Computed values

1. Mg3(OH)2F4 in Pnnm, No. 58: r2SCAN r2SCAN gap without the coupling 6.65 eV
2. Ba2HfSeS3 in Immm, No. 71: r2SCAN r2SCAN gap without the coupling 1.09 eV
3. Ta2O2(SO4)3 in Pna21, No. 33: r2SCAN r2SCAN gap without the coupling 4.33 eV
4. Ba3SrSi8O8N8 in P1, No. 1: r2SCAN r2SCAN gap without the coupling 4.40 eV
5. Pb2Ti4O9F2 in C2/m, No. 12: r2SCAN r2SCAN gap without the coupling 2.73 eV; vs experimental value: band gap = 3.0 eV (powder, UV-visible diffuse reflectance)
6. Ba4SeS3 in P2/m, No. 10: r2SCAN r2SCAN gap without the coupling 2.17 eV
7. C18H16 in P21/c, No. 14: r2SCAN r2SCAN gap without the coupling 3.41 eV
8. C8H10CdClN5O2S2 in P21, No. 4: r2SCAN r2SCAN gap without the coupling 2.56 eV